Computed values

BeBrCl (space group Pbam), -2% uniaxial strain along [001] by r2SCAN+rVV10 -> atomic volume 24 Å3/atom
PtCu₅Al₂ (space group R3̄m) by DFT (r2SCAN) -> atomic volume 13 Å3/atom
ordered In₀.₅Al₀.₅N (space group P3m1), uniaxial strain ε = -1% along [0001] by DFT (LDA) -> atomic volume 12 Å3/atom
tin ditelluride (space group Fd3̄m), -1.5% (001) biaxial strain by PBE+D3(BJ) -> atomic volume 31 Å3/atom
ordered MgGe₀.₅Si₀.₅N₂ (space group Pc) by PET-OMat-S (machine-learned potential) -> atomic volume 11 Å3/atom
Cu₂Si (space group P6₃/mmc), at 6 gigapascals by CHGNet 0.3.0 (machine-learned potential) -> atomic volume 12 Å3/atom
ordered FeW₀.₅Mo₀.₅O₄ (space group P2), -0.8% (010) biaxial strain by PET-OMat-S (machine-learned potential) -> atomic volume 12 Å3/atom
Ti3Ni3Ga2B (space group Amm2) by SevenNet-l3i5 (machine-learned potential) (remark: doubtful: it relaxed to a cell whose proportions differ from the given one's by over 8%) -> atomic volume 13 Å3/atom
α-titanium aluminium carbide 312, uniaxial strain ε = +1.5% along [0001] by DFT-PBE -> atomic volume 13 Å3/atom
K₄ZrCO₆ (space group Imm2) by DFT-PBEsol -> atomic volume 18 Å3/atom
TaNbN2 (space group P-6) by DFT-PBE -> atomic volume 12 Å3/atom
titania-B, +1.5% (001) biaxial strain by PET-OMat-S (machine-learned potential) -> atomic volume 12 Å3/atom; vs experimental value: unstrained TiO2 (P42/mnm): volume 10.40 Å³/atom (diffraction)